Computed values

| formula | symmetry | case | theory | result | experimental value |
|---|---|---|---|---|---|
| CuAl | P-6m2 | Li substituting for Cu, 1 in 18 | r²SCAN | cell length a 2.751 Å; length of lattice vector c 4.061 Å; average distance from the dopant site to its 12 nearest neighbors 2.681 Å; ΔV_atom/V_atom 0.438 % | - |
| ordered Hf0.8Zr0.2N | Immm | - | r²SCAN | cell length a 3.197 Å; lattice constant b 4.526 Å; length of lattice vector c 16.03 Å | - |
| Zn6S5Te | P3m1 | Sb substituting for Zn (Sb_Zn) (site 2 of 6), 1-in-18 replacement | GGA-PBE | cell length a 3.972 Å; length of lattice vector c 19.57 Å; average distance from the dopant site to its 4 nearest neighbors 2.797 Å; ΔV_atom/V_atom 2.742 % | - |
| filled skutterudite EuRu4P12 | - | Os substituting for Ru (Os_Ru), 1-in-8 replacement | LDA | cell length a 7.976 Å; average distance from the dopant site to its 6 nearest neighbors 2.336 Å; ΔV_atom/V_atom 0.198 % | - |
| cubic scandium dodecaboride | - | - | GGA-PBEsol | cell length a 7.370 Å; volumetric mass density 2.899 g cm⁻³; mean NN distance 1.765 Å; shortest interatomic distance 1.684 Å | a = 7.422 Å (UB12 type, X-ray powder diffraction), density = 2.836 g/cm³ (cubic, X-ray density) |
| W4PS5Se2 | P3m1 | closely spaced impurity pair | PBE+D3(BJ) | cell length a 6.412 Å; length of lattice vector c 11.91 Å; closest separation of the P atom pair 3.095 Å | - |
| CuSnO2 | P4mm | - | PBE+D3(BJ) | cell length a 3.844 Å; length of lattice vector c 4.150 Å; volumetric mass density 5.800 g cm⁻³; mean NN distance 2.031 Å; mean interlayer d-spacing 4.150 Å | - |
| KIn3 | Fm-3m | - | GGA-PBEsol | cell length a 7.581 Å; volumetric mass density 5.846 g cm⁻³; mean NN distance 3.283 Å; shortest interatomic distance 3.283 Å | - |
| cadmium metastannate (CdSnO3) | C2/m | - | GGA-PBE | cell length a 12.15 Å; lattice constant b 3.301 Å; length of lattice vector c 7.551 Å | - |
| orthorhombic germanium monosulfide | - | - | rVV10 | cell length a 10.78 Å; lattice constant b 3.723 Å; length of lattice vector c 4.422 Å; volumetric mass density 3.918 g cm⁻³; mean NN distance 2.485 Å; mean interlayer d-spacing 5.391 Å | a = 10.481, b = 3.646, c = 4.299 Å (diffraction, on the paper's own axes), density = 4.24 g/cm³ (single crystal, 298 K) |
| Cu2Al3 | P-3m1 | - | GGA-PBE | cell length a 4.149 Å; length of lattice vector c 5.053 Å; volumetric mass density 4.587 g cm⁻³; mean NN distance 2.482 Å; shortest interatomic distance 2.470 Å | a = 4.106, c = 5.094 Å (powder) |
| ordered Ge0.625Si0.375 | P3m1 | Sb substituting for Si (Sb_Si) (site 3 of 3), doped with 16.7% antimony | r²SCAN | cell length a 3.967 Å; length of lattice vector c 13.36 Å; average distance from the dopant site to its 4 nearest neighbors 2.684 Å; ΔV_atom/V_atom 5.279 % | - |
| ordered Hf0.5Ti0.5O2 | I-4m2 | Ta substituting for Ti (Ta_Ti), 1-in-5 replacement | GGA-PBE | cell length a 3.936 Å; length of lattice vector c 10.17 Å; average distance from the dopant site to its 6 nearest neighbors 2.009 Å; ΔV_atom/V_atom 1.539 % | - |
| TaMoS2Se2 | P-6m2 | P substituting for S (P_S), 1-in-8 replacement | PBE+D3(BJ) | cell length a 3.295 Å; length of lattice vector c 12.21 Å; average distance from the dopant site to its 3 nearest neighbors 2.462 Å; ΔV_atom/V_atom -0.446 % | - |
| SrZn2Sb2 | P-3m1 | Cu substituting for Zn, 1 in 12 | GGA-PBE | cell length a 4.536 Å; length of lattice vector c 7.767 Å; average distance from the dopant site to its 4 nearest neighbors 2.708 Å; ΔV_atom/V_atom -1.031 % | - |
| LiAg2 | P2/m | - | LDA | cell length a 4.684 Å; lattice constant b 2.857 Å; length of lattice vector c 6.838 Å; volumetric mass density 8.215 g cm⁻³; mean NN distance 2.668 Å; ∠(a, c) of the conventional cell 100.4 deg | - |